alpha-cristobalite SiO2 (P41212), +3% uniaxial strain along [001] by AM05 → mean atomic volume 16.1 Å³/atom [measured: unstrained SiO2 (P41212): volume 14.40 Å³/atom (338 K, diffraction)]
Rb2MnF5Br (I4mm) by PBEsol → lowest zone-center optical phonon frequency (negative if imaginary) -25.95 cm-1
hexagonal La2CuZnSi2 (#187) by HSE06 → density of states within about 0.2 eV of the Fermi energy 0.634 states/eV per atom
trigonal HfPtS3Te (#156) by r2SCAN+rVV10 → formation energy per atom -0.93 eV/atom
tetragonal Ta2WMo2 (#107) by r2SCAN → density of states within about 0.2 eV of the Fermi energy 0.502 states/eV per atom, isotropically averaged Drude plasma energy 6.947 eV, bare in-plane plasma frequency ωp,ab 7.283 eV, c-axis Drude plasma frequency 6.220 eV, product of resistivity and electron mean free path, averaged over directions 8.329 10⁻¹⁶ Ω m², (ρλ)_ab 7.517 10⁻¹⁶ Ω m²
monoclinic AlGaSb2O8 (#3), biaxial ε∥ = +1%, (001) plane by HSE06+BSE → n at 589 nm including e–h interaction 2.046
cubic Ir7Zn (#225) by PBEsol (remark: doubtful) → density of states within about 0.2 eV of the Fermi energy 0.747 states/eV per atom
rhombohedral LaAuSi2 (#166) by PET-OMAD-S (machine-learned potential) (remark: doubtful: it relaxed to a cell whose proportions differ from the given one's by over 8%; without LO-TO splitting) → maximum zone-center phonon frequency (no LO-TO splitting) 254 cm-1
tetragonal LaCdAsO (#129) by SevenNet-0 (machine-learned potential) → mean atomic volume 21.3 Å³/atom
full-Heusler VRu2Si, under an applied pressure of 10 GPa by SevenNet-0 (machine-learned potential) (remark: not the ground state; without LO-TO splitting) → maximum zone-center phonon frequency (no LO-TO splitting) 265 cm-1
tetragonal PdAuIn2 (#123) by vdW-DF3-opt2 → density of states within about 0.2 eV of the Fermi energy 0.292 states/eV per atom, average electron speed at the Fermi level 9.766 10⁵ m/s
SiGe (Amm2), +3% shear strain between [100] and [001] by HSE06 → computed Eg 0.82 eV [measured: Si0.5Ge0.5 (alloy, amorphous): optical gap 1.45 eV (film, hydrogenated a-Si,Ge:H, about 50 at.% Ge, glow discharge, Tauc plot)]
rhombohedral Sr3CaMg6Ga2 (#160) by r2SCAN → density of states within about 0.4 eV of the Fermi energy 0.617 states/eV per atom, frequency of the highest optical mode at Γ in the computed cell 280.1 cm-1, ΔE_mix vs. R-3m Ca2Mg3Ga and R-3m Sr2Mg3Ga 3.150 meV atom⁻¹
monoclinic Ag2In (#15) by HSE06 (remark: doubtful: it includes the strain energy of another functional's geometry) → formation energy per atom -0.06 eV/atom
cubic NbOsP (#216) by HSE06 → C44 105.4 GPa, Poisson's ratio (Voigt–Reuss–Hill average) 0.336, polycrystalline P-wave velocity 5.845 km s⁻¹, vt (polycrystal) 2.908 km s⁻¹, elastic Debye temperature θD 380.7 K
tetragonal MgZnCdSnSe4 (#82) by TASK → hole conductivity effective mass (directional harmonic mean) 1.148 mₑ
tetragonal Pt5Cd (#123) by HSE06 → formation energy per atom -0.15 eV/atom
monoclinic Cu2CdSiSe2Te2 (#5) by MACE-MPA-0 (machine-learned potential) → elastic Debye temperature θD 212.4 K
TlSnF3 (R-3) by rVV10 → hole conductivity effective mass (directional harmonic mean) 2.798 mₑ, GH 3.87 GPa, Young's modulus (Voigt–Reuss–Hill average) 11.03 GPa, C11 34.29 GPa, C12 30.37 GPa
tetragonal BaCd2AuZn (#107) by MS-B86bl (remark: doubtful: it includes the strain energy of another functional's geometry) → formation energy per atom -0.39 eV/atom
monoclinic MnZnCl2 (#12) by PBEsol → vt (polycrystal) 1.358 km s⁻¹, elastic Debye temperature θD 155.3 K
orthorhombic GaAlAsSb (#25) by PBEsol (remark: without LO-TO splitting) → maximum zone-center phonon frequency (no LO-TO splitting) 342 cm-1
orthorhombic chromium monoboride, +2.25% [001]/[010] shear strain by r2SCAN → density of states within about 0.2 eV of the Fermi energy 0.605 states/eV per atom, average electron speed at the Fermi level 3.606 10⁵ m/s, energy relative to the unstrained structure 3.066 meV atom⁻¹, shear stress τ 5.364 GPa
cubic Ti3AlC (#221), biaxial ε∥ = +2.4%, (001) plane by HSE03 → density of states within about 0.2 eV of the Fermi energy 0.544 states/eV per atom, energy relative to the unstrained structure 19.17 meV atom⁻¹, mean in-plane normal stress in the tension-positive convention 8.287 GPa
hexagonal InLuZn (#189) by r2SCAN → lowest zone-center optical phonon frequency (negative if imaginary) 80.83 cm-1
Ca4Cu3AuGa2 (Cm) by PET-OMat-S (machine-learned potential) → GH 20.27 GPa, Young's modulus (Voigt–Reuss–Hill average) 53.67 GPa, frequency of the highest optical mode at Γ in the computed cell 200.4 cm-1, ΔE_mix vs. Immm Ca2Cu2Ga and Immm Ca2Au2Ga -2.501 meV atom⁻¹, Poisson's ratio (Voigt–Reuss–Hill average) 0.324, polycrystalline P-wave velocity 3.842 km s⁻¹
tetragonal Fr2MoOBr5 (#107) by HSE06 → mean atomic volume 37.7 Å³/atom
tetragonal BaZrN2 (#122) by PBEsol → electron effective mass m* 0.40 mₑ
rhombohedral HfTiSnS6 (#146) by HSE06+D3(BJ) → mean atomic volume 20.5 Å³/atom
rutile iridium oxide, under uniaxial strain of -2% in the [110] direction by LDA → mean atomic volume 10.3 Å³/atom [measured: unstrained IrO2 (P42/mnm): volume 10.68 Å³/atom (diffraction)]
orthorhombic MgCd2Zn2S5 (#44), biaxial ε∥ = +0.5%, (001) plane by PBEsol → lowest zone-center optical phonon frequency (negative if imaginary) 43.62 cm-1
trigonal KIrSe2 (#164) by LDA → formation energy per atom -0.67 eV/atom